{"formula": "Ga₂CoRu", "sg": "Fm-3m, No. 225", "xc": "WC", "computed band gap [eV]": 0.00}
{"formula": "ordered Sc₀.₅Ga₀.₅N", "sg": "R-3m, No. 166", "xc": "r²SCAN+rVV10", "incompressibility [GPa]": 228}
{"formula": "BiAu₂Ag", "sg": "F-43m, No. 216", "xc": "DFT (PBEsol)", "volume [Å3/atom]": 20.0}
{"formula": "TiSrO₃", "sg": "Amm2, No. 38", "xc": "PBE+U", "structural energy difference relative to the R3m form [meV/atom]": 0.00}
{"formula": "K2NiF4-type SnBa₂O₄", "xc": "DFT (PBEsol)", "computed band gap [eV]": 2.79}
{"formula": "CuCoNi", "sg": "I4mm", "xc": "SevenNet-l3i5 (machine-learned potential)", "incompressibility [GPa]": 194}
{"formula": "MgCuO2", "sg": "P-6m2", "case": "+2% biaxial strain in the (0001) plane", "xc": "DFT (PBEsol)", "density of electronic states g(E) within roughly 0.2 eV on either side of the Fermi level [states/eV per atom]": 0.446, "mean Fermi speed [10⁵ m/s]": 2.758}
{"formula": "Y₂C₃", "sg": "I-43d, No. 220", "case": "biaxial ε_∥ = +0.75%, (001) plane", "xc": "DFT (PBEsol)", "volume [Å3/atom]": 13.7}
{"formula": "AlCd₃", "sg": "P4/mmm, No. 123", "case": "with the lattice vectors of Ga₃Al", "xc": "DFT-LDA", "remark": "doubtful", "mean Fermi speed [10⁵ m/s]": 11.64}
{"formula": "NbTi₄CrN₆", "sg": "P-3m1, No. 164", "case": "uniaxially strained by +1% along [0001], zero transverse strain", "xc": "DFT (PBEsol)", "computed band gap [eV]": 0.00}
{"formula": "ordered Ta₀.₅Nb₀.₅Al₃", "sg": "Cmmm, No. 65", "xc": "DFT (PBEsol)", "incompressibility [GPa]": 136}
{"formula": "CuGeSb₂S₅", "sg": "P3m1, No. 156", "xc": "DFT (PBE)", "density of electronic states g(E) within roughly 0.2 eV on either side of the Fermi level [states/eV per atom]": 0.465}
{"formula": "CdAg", "sg": "Pm-3m", "observed": "volume = 18.46 Å³/atom (diffraction)", "xc": "r²SCAN+rVV10", "volume [Å3/atom]": 18.4}
{"formula": "Na₃As", "sg": "Fm-3m, No. 225", "case": "-1% axial strain in the [110] direction", "xc": "optB88-vdW", "remark": "without LO-TO splitting", "maximum zone-center phonon frequency (no LO-TO splitting) [cm^-1]": 187}
{"formula": "AgNaBr₂", "sg": "P4/mmm, No. 123", "xc": "BLYP", "c13 [GPa]": 17.01, "c33 [GPa]": 42.50, "c44 [GPa]": 7.44, "Poisson's ratio (Hill)": 0.338, "longitudinal acoustic velocity (polycrystalline average) [km/s]": 2.963, "isotropic aggregate V_S [km/s]": 1.467}
{"formula": "AlGa3N2P2", "sg": "P3m1", "case": "+2.4% biaxial strain in the (0001) plane", "xc": "DFT (PBEsol)", "out-of-plane strain normal to (0001) [%]": -1.157}